Simulation summary

formula  space group  system  method  remark  result  experiment
Re2Cu8Al5  P-3m1  -  r2SCAN+rVV10  -  ΔE_f -0.15 eV per atom  -
Hg3Ta2O2F8  C2/m  -  r2SCAN+rVV10 with independent particles and HSE06's gap, at 589 nm  -  optical birefringence at λ = 589 nm (provided ħω is below the direct bandgap) 0.714; real part of the refractive index at 589 nm (provided the direct gap exceeds the photon energy) 2.04  -
BaS3  P-421m  -  r2SCAN+rVV10  -  volume 24.6 Å^3/atom  BaS3 (P21212): volume = 24.16 Å³/atom (diffraction)
YAgS2  I41/amd  -  HSE06  -  ΔE_f -1.51 eV per atom  -
CsAgZnTe2  P21/c  temperature: 300  Boltzmann equation in PET-MAD, on a structure that the potential relaxed and DFT didn't  -  mean phonon thermal conductivity κ_ph at 300 K from the Peierls-Boltzmann equation with a learned interatomic potential 0.43 W m⁻¹ K⁻¹; MLIP-BTE lattice thermal conductivity κ_L in the best-conducting direction at 300 K 0.52 W m⁻¹ K⁻¹; min. principal κ_L (300 K, BTE, MLIP) 0.35 W m⁻¹ K⁻¹; highest-to-lowest directional ratio of lattice thermal conductivity κ_l at 300 K obtained by solving the BTE with a machine learning potential (MLP) 1.49; κ_L,avg (300 K, isotopically pure, BTE, MLIP) 0.43 W m⁻¹ K⁻¹; average fractional linewidth Γ/ω at T = 300 K from the phonon BTE with an ML potential 5.5 %  -
Nb2PTe2  R-3m  -  r2SCAN+rVV10  -  ΔE_f -0.74 eV per atom  -
Cs2Ge3O7  P-421m  -  HSE06  -  calculated smallest direct gap 4.54 eV  -
Si3P2  C2/m  -  r2SCAN  -  mass density 2.29 g/cm3; energy above the convex hull of competing phases 46 meV atom⁻¹; cohesive energy of the solid 4.25 eV per atom  -
ZrSnTe  P4/nmm  -  linear response in PBEsol  -  electron-phonon coupling constant 0.13  -
alpha-PbAlO(BO3)  -  -  r2SCAN, from the elastic constants  -  polycrystalline P-wave velocity V_P 5.01 km/s; S-wave velocity V_S of the polycrystalline aggregate 2.91 km/s; Θ_D (elastic) 414 K  -
HfZrAsI2  P3m1  -  optB86b-vdW  -  magnetic moment 0.00 μB/atom  -
hexagonal GeSb2Te4  -  -  r2SCAN+D4 with independent particles and r2SCAN+D4's gap, where absorption reaches 1 per μm  by direct transitions alone, 0.12 eV above the indirect gap  photon energy at which the absorption coefficient reaches 1 μm⁻¹ 0.50 eV  -